ScInNb<sub>2</sub>O<sub>8</sub> [P2, monoclinic]
functional: r2SCAN meta-GGA
remark: doubtful
directionally averaged hole effective mass (harmonic mean): 2.518 mₑ

LaRbS2 [P-3m1]
functional: r2SCAN meta-GGA
min. optical phonon freq. at Γ (imag. as negative): 50.11 1/cm
mean κ<sub>lat</sub> (T = 300 K): 2.979 W m-1 K-1
300 K lattice thermal conductivity (LTC) transverse to the c axis: 3.564 W m-1 K-1
lattice contribution to the c-axis thermal conductivity at 300 K: 1.811 W m-1 K-1
directionally averaged lattice thermal conductivity at 300 K without isotope scattering: 2.994 W m-1 K-1

Sc<sub>3</sub>NiCu<sub>2</sub> [P4/mmm, tetragonal], lattice fixed to that of Sc<sub>3</sub>NiZn<sub>2</sub>
functional: r2SCAN meta-GGA
ρ(300 K): 24.9 μΩ-cm

NiAs-type IrSn, (11-20) plane strained biaxially by +1.5%
functional: r2SCAN+SOC
average DOS within approximately ±0.2 eV of the Fermi level: 0.402 states/eV per atom
mean carrier speed at the Fermi energy: 7.404 10⁵ m/s

AgAlS<sub>2</sub> [P3m1, trigonal], (10-10) plane strained biaxially by +0.5%
functional: DFT (PBEsol)
mean atomic volume: 18.0 Å³/atom
measured: unstrained AgAlS2 (P3m1): volume 18.14 Å³/atom (diffraction)

SrGaP [P3m1, trigonal]
functional: DFT (PBEsol)
compression modulus: 47 GPa

BaMgS2 [Pnma]
functional: DFT (PBEsol)
compression modulus: 33 GPa

rhombohedral LaAlO3 [R-3c]
functional: DFT (PBEsol)
mean atomic volume: 10.8 Å³/atom
measured: volume 11.05 Å³/atom (diffraction)

ordered In<sub>0.5</sub>Al<sub>0.25</sub>Ga<sub>0.25</sub>P<sub>0.5</sub>Sb<sub>0.5</sub> [Pm, monoclinic]
functional: HSE06 hybrid DFT
highest phonon frequency at q = 0 for the cell used in the calculation: 367.1 1/cm
enthalpy of mixing ΔH<sub>mix</sub> from the Pm end members InGaPSb and InAlPSb: 0.377 meV per atom

LiNbO3-type ZnSnO<sub>3</sub> [R3c, rhombohedral], +0.75% [0001] uniaxial strain
functional: rigid-ion Morse (force field)
mean atomic volume: 11.1 Å³/atom

ordered Hg<sub>0.25</sub>Zn<sub>0.75</sub>S<sub>0.5</sub>Se<sub>0.5</sub> [Pm, monoclinic], +2% [100] uniaxial strain
functional: Stillinger-Weber (force field)
ΔE vs. the undeformed cell: 2.677 meV per atom
uniaxial stress (+ tensile, − compressive): 1.927 GPa

Be2SnZn2Se5 [Imm2]
functional: PET-OMat-S+D3(BJ) (machine-learned potential)
mean atomic volume: 21.7 Å³/atom

NbRh [Pm-3m, cubic]
functional: MS2
mean atomic volume: 15.9 Å³/atom
measured: NbRh (P4/mmm): volume 15.38 Å³/atom (diffraction)

CuAgIn2S4 [I-4]
functional: HSE06 hybrid DFT
mean atomic volume: 23.1 Å³/atom

Sn<sub>2</sub>AsS [R-3m, rhombohedral], -2.4% [11-20] uniaxial strain
functional: HISS
remark: doubtful
ΔE vs. the undeformed cell: 1.554 meV per atom

Au<sub>8</sub>Sn [I4/mmm, tetragonal]
functional: r2SCAN+rVV10
remark: doubtful
average DOS within approximately ±0.2 eV of the Fermi level: 0.266 states/eV per atom